* mercury chloride (HgCl2) in #62, +4.5% biaxial (100) strain at constant perpendicular cell length: GW (G₀W₀@PBE) calculated smallest direct gap 5.467 eV [expt.: unstrained HgCl2 (Pnma): band gap 4.4 eV]
* BaKBiTe3 in P21/m: ωB97X calculated smallest direct gap 6.280 eV
* scheelite-type SrWO4, (110)-plane biaxial strain: -3.6%: AM05 calculated smallest direct gap 4.299 eV
* C6H9NO4S in #14, under 2 GPa: evGW0@r²SCAN calculated smallest direct gap 6.377 eV
* ordered AgInSe1.25S0.75 in #1, (001)-plane biaxial strain: -2%: sX-LDA calculated smallest direct gap 1.185 eV
* gallium bismuth telluride (GaBiTe) in #62: r2SCAN calculated smallest direct gap 0.625 eV
* KLiMoO4 in I-4: PBEsol calculated smallest direct gap 4.658 eV
* Cs2Sr2AsSb in P4mm: HSE06 calculated smallest direct gap 1.973 eV, hole mass (harmonic mean over directions) 1.067 m_e
* NaSrTiBiO6 in #216: WC calculated smallest direct gap 0.502 eV
* Ba4Zn2PNAs2 in Pm, -0.5% biaxial strain in the (001) plane: HSE06 calculated smallest direct gap 1.165 eV
* CuZnHgBS4 in I-4, on the lattice of CuZnHgBSe4: HSE06 calculated smallest direct gap 1.369 eV, hole mass (harmonic mean over directions) 0.548 m_e
* C4H5BrN2O in #2, (001)-plane biaxial strain: -2%: LDA calculated smallest direct gap 3.775 eV
* rubidium tantalum chloride (RbTaCl6) in #12: sX-LDA calculated smallest direct gap 3.365 eV, hole mass (harmonic mean over directions) 1.921 m_e
* ordered AlTa0.5Nb0.5O4 in #8, (100)-plane biaxial strain: -3%: r2SCAN calculated smallest direct gap 4.319 eV
* rhombohedral ZnIn2S4 in #160: CAM-B3LYP calculated smallest direct gap 4.086 eV [expt.: band gap 2.86 eV (300 K, direct, allowed, optical)]
* CsH5P2O8 in #2, (100)-plane biaxial strain: +3%: PBEsol calculated smallest direct gap 5.464 eV
* Al3B2As4Sb in Cm: HSE06 calculated smallest direct gap 1.559 eV
* silver mercury aluminum sulfide (AgHg2AlS4) in #121: M06-SX calculated smallest direct gap 1.799 eV
* α-N in #205, under 2 GPa: LDA calculated smallest direct gap 6.720 eV [expt.: N2 (Pa-3): optical gap 8.5 eV (film, 6 K, VUV absorption)]
* ordered Hf0.5Ti0.5S2 in #12: HSE06+D3(BJ) calculated smallest direct gap 1.131 eV
* hafnium oxide (HfO3) in #63: optB88-vdW calculated smallest direct gap 3.248 eV
* Mo3S5Se in R3: evGW0@r²SCAN calculated smallest direct gap 0.929 eV
* C14H14Cl2N2O4Pt in #15, under 3 GPa: DD-r²SCANH calculated smallest direct gap 4.778 eV
* Sn2PtSe5S in #8: PBEsol+SOC calculated smallest direct gap 0.847 eV